crystal, space group, case, experiment, functional, remark, formation enthalpy [eV per atom]
CsCl-type CuTi, -, -, "CuTi (P4/nmm): formation enthalpy = -22.2 kJ/mol (powder, calorimetry)", DFT (PBEsol), -, -0.06
fluorite-type GeO2, -, -, GeO2 (phase not stated): formation enthalpy = -535 kJ/mol, DFT (PBEsol), -, -1.13
Hf4S7Se, #160, -, -, DFT (r2SCAN), doubtful: it includes the strain energy of another functional's geometry, -1.79
ZrCl2, -, ultrathin sheet, -, DFT (LDA), -, -1.95
Si3Sb4, #159, -, -, RPBE+D3, doubtful: it includes the strain energy of another functional's geometry, 0.34
CoAs, #194, -, "CoAs (Pnma): formation enthalpy = -40.6 kJ/mol, or -0.21 eV/atom (298.15 K)", DFT (LDA), -, -0.39
Hf3ZrO8, #115, -, -, DFT (PBE), -, -3.41
GaAlP2, R3m, -, -, SCAN, -, -0.60
Pb2BiTaO6, #123, -, -, DFT (PBE), -, -1.47
ZrSi2C3, P3m1, -, -, DFT (PBE), -, -0.10
VMoN2, P-6m2, -, -, DFT (PBEsol), -, -0.86
LaSnAlTiO6, F-43m, -, -, DFT (PBE), -, -2.75
wurtzite GaN, #186, -, "formation enthalpy = -160 kJ/mol, or -0.85 eV/atom", DFT (PBE), -, -0.62
GePbCSn, #156, -, -, DFT (PBE), doubtful: it includes the strain energy of another functional's geometry, 0.79
TiMoCN, P3m1, -, -, vdW-DF2, doubtful: it includes the strain energy of another functional's geometry, -0.66
Ca2GeO4, #164, -, -, LAK, doubtful: it includes the strain energy of another functional's geometry, -2.63
HfZr2TiN4, #5, -, -, SevenNet-l3i5 (machine-learned potential), -, -1.65
B2 RuTi, -, -, formation enthalpy = -154 kJ/mol (calorimetry), PET-OMAD-S (machine-learned potential), -, -0.75
ZrGe2SiO8, Imm2, -, -, SevenNet-l3i5+D3(BJ) (machine-learned potential), -, -2.26
ScVMnOs, #216, -, -, DFT (PBE), doubtful, -0.19
C16 Zr2Rh, -, -, -, DFT (LDA), doubtful: it includes the strain energy of another functional's geometry, -0.56
Pb2HfZrO6, #123, -, -, DFT (r2SCAN), -, -2.69
V4TiCN4, #156, -, -, DFT (PBE), -, -0.99
CePbSc2O6, R32, -, -, SevenNet-0 (machine-learned potential), -, -2.96